First-principles data

[DFT (PBE)] BaPtSb (No. 187): density of states within about 0.2 eV of the Fermi energy = 0.680 states/eV per atom
[rev-vdW-DF2] FeCl2 (R-3m) (remark: without LO-TO splitting): highest-frequency Γ mode without LO–TO splitting = 274 cm-1
[PW91] GaAlO3 (Pm-3m): density of states within about 0.2 eV of the Fermi energy = 0.459 states/eV per atom
[DFT (PBE)] Eu₃FeO (No. 221), -3% biaxial strain in the (110) plane: maximum atom-resolved spin moment = 6.542 Bohr magnetons, energy relative to the unstrained structure = 4.280 meV per atom, mean biaxial stress (tension positive) = -2.995 GPa
[HSE06@PBE] WZ AlAs, +3% biaxial strain in the (0001) plane: calculated electronic band gap = 1.74 eV; vs measured: unstrained AlAs (F-43m): band gap = 2.17 eV (298 K)
[DFT (PBE)] nitratine (NaNO₃) (No. 167), -1% biaxial strain in the (0001) plane: cell length a = 5.111 Å, unit-cell edge length c = 17.23 Å, ρ = 2.172 g cm⁻³, average nearest-neighbour interatomic distance = 1.500 Å, minimum first-shell distance around N = 1.267 Å, longest N–X distance (X = first-shell neighbor) = 1.267 Å; vs measured: unstrained NaNO3 (R-3c): density = 2.257 g/cm³ (given as specific gravity); unstrained NaNO3 (soda niter (calcite type), R-3c): a = 5.07, c = 16.829 Å (298 K, X-ray diffraction)
[DFT (r2SCAN)] pyrochlore Pb₂Ta₂O₇ (No. 227) (remark: doubtful): orientationally averaged effective hole mass (harmonic average) = 2.225 m0
[DFT (PBEsol)] Li₈HfO₆ (No. 148): lowest optical-branch frequency at the BZ center (negative for an imaginary mode) = 197.8 cm-1
[PBE+D3(BJ)] Mo2S3Se (P-3m1), +2% biaxial strain in the (0001) plane: orientationally averaged effective hole mass (harmonic average) = 0.719 m0, energy relative to the unstrained structure = 10.87 meV per atom, mean biaxial stress (tension positive) = 4.935 GPa
[DFT (PBEsol)] InAlPSb (P-4m2), -3% uniaxial strain along [100], other dimensions held: calculated electronic band gap = 0.00 eV
[MACE-MPA-0 (machine-learned potential)] ScGe2NbO8 (I-4), -1% uniaxial strain along [001]: energy relative to the unstrained structure = 0.648 meV per atom, applied uniaxial stress (σ > 0 for tension) = -1.995 GPa
[DFT (PBE)] SnSi₂ (No. 191): formation enthalpy = 0.44 eV atom⁻¹
[PET-MAD-S 1.6 (machine-learned potential)] Li₅CuCl₆ (No. 12) (remark: without LO-TO splitting): highest-frequency Γ mode without LO–TO splitting = 386 cm-1
[HSE06@PBE] beta-Na₃SbS₄: calculated E_g^dir = 2.972 eV
[r2SCAN+D3(BJ)] In3TeSeS (Cm): minimum first-shell distance around In = 2.528 Å, longest In–X distance (X = first-shell neighbor) = 2.839 Å
[SevenNet-0 (machine-learned potential)] NaCdAsO₄ (No. 62): volume per atom = 14.4 A^3/atom; vs measured: volume = 13.66 Å³/atom (293 K, diffraction)
[DFT (r2SCAN)] InCu₂VF₇ (No. 74): magnetization M = 0.25 μB per atom
[DFT (PBE)] CaFeP (No. 187): cell length a = 3.879 Å, unit-cell edge length c = 4.237 Å
[DFT (PBEsol)] AlInGa₄As₆ (No. 8), +2.4% biaxial strain in the (001) plane: lowest optical-branch frequency at the BZ center (negative for an imaginary mode) = 54.94 cm-1
[PBE+D3(BJ)] Mo₂V₂S₇Te (No. 156): magnetization M = 0.13 μB per atom
[DFT (PBEsol)] HfTeF₂ (No. 123), -1% biaxial strain in the (001) plane: lowest optical-branch frequency at the BZ center (negative for an imaginary mode) = -127.7 cm-1
[DFT-LDA] Sn₃Ge₃N₈ (No. 6), -1% biaxial strain in the (001) plane: calculated electronic band gap = 0.95 eV
[PBE+D3] MgCdZnS₃ (No. 156): calculated E_g^dir = 1.761 eV
[AM05] GeS (No. 160), +1.5% biaxial strain in the (0001) plane: energy relative to the unstrained structure = 2.908 meV per atom, mean biaxial stress (tension positive) = 1.651 GPa
[DFT (PBEsol)] Bi₂Te₃, isolated sheet, +1% uniaxial strain along a shortest lattice vector: average nearest-neighbour interatomic distance = 3.079 Å, out-of-plane distance between the outermost atoms = 7.475 Å, minimum first-shell distance around Te = 3.041 Å, longest Te–X distance (X = first-shell neighbor) = 3.232 Å, in-plane lateral strain = -0.262 %
[DFT (PBE)] TlIn₃SbBi₃ (No. 38): cell length a = 4.967 Å, unit-cell edge length b = 10.01 Å, unit-cell edge length c = 9.954 Å, ρ = 8.707 g cm⁻³, average nearest-neighbour interatomic distance = 3.163 Å, minimum first-shell distance around Sb = 3.192 Å
[DFT (PBE)] MnIn₄ (No. 229): ρ = 7.066 g cm⁻³, average nearest-neighbour interatomic distance = 2.697 Å, cell length a = 6.229 Å, mean In-site bond distance (CN = 2) = 2.697 Å
[SevenNet-0+D3(BJ) (machine-learned potential)] AlBN₂ (No. 164), at 2 GPa: volume per atom = 10.7 A^3/atom
[PBE+D2] MnNiCl₂I₂ (No. 8): maximum atom-resolved spin moment = 4.270 Bohr magnetons
[LAK] MnNiF4 (Cmmm), on the lattice of FeNiF4: magnetization M = 1.17 μB per atom
[MACE-MPA-0 (machine-learned potential)] YTlSSe (No. 160): volume per atom = 28.3 A^3/atom
[DFT-LDA] W₅N₆ (No. 193): density of states within about 0.4 eV of the Fermi energy = 0.161 states/eV per atom